Computed values

Formula & Symmetry & System & Method & Remark & Ionization energy [eV] & observed \\
\hline
BeSnP2 & - & thin (110)-oriented layer, about 10 Å thick (on the ordered crystal's own axes), with Sb for the outermost P & PBE+D3 & - & 4.57 & - \\
ordered Mg0.75Zn0.25O(11-20) surface & No. 166 & 7.5 Å film & DFT (PBEsol) & - & 4.64 & - \\
ordered InSe0.5S0.5 & No. 8 & atomically thin sheet, 1 layer & PBE+D3(BJ) & doubtful & 6.12 & - \\
ordered Sn0.5Ge0.5Se & No. 11 & atomically thin sheet, 2 layers & HSE06@PBE & - & 4.95 & - \\
Sb2S3 & R-3m & sheet, 1 layer & HSE06 hybrid DFT & - & 6.11 & - \\
molybdenum disulfide & - & atomically thin sheet & PW91 & - & 5.99 & - \\
ordered GaSe0.5S0.5 & - & point defect Va_S^{×} in a sheet, 32-atom cell & DFT (PBE) & - & 5.63 & - \\
wurtzite GaP & P63mc & (11-20) surface, 9.6 Å film & rSCAN & - & 5.79 & GaP (F-43m): ionisation energy = 6.05 eV \\
InGaSSe & No. 164 & atomically thin sheet, 3 layers & HSEsol & doubtful & 6.28 & - \\
rutile titanium dioxide(110) surface & - & 12.9 Å film & DFT (PBEsol) & - & 7.25 & ionisation energy = 8.2 eV ((110) face) \\
Li2AgSb(100) surface & No. 63 & 4.0 Å film & DFT (PBE) & - & 2.97 & - \\
BiSbTe3 & - & Mn substituting for Bi in a sheet, 1 in 4 & HSEsol & doubtful & 5.05 & - \\